{"formula": "GaAl2P3", "sg": "I-4m2", "case": "-1% biaxial strain in the (100) plane", "xc": "rSCAN", "calculated lowest direct band-gap energy E_dir [eV]": 2.066}
{"formula": "GaAl3N4", "sg": "P-43m", "case": "at 4 GPa", "xc": "hybrid DFT (HSE06)", "calculated lowest direct band-gap energy E_dir [eV]": 4.667, "lab value": "Al0.75Ga0.25N (alloy, wurtzite, P63mc): band gap = 5.25 eV (film, 300 K, deep-UV photoluminescence)"}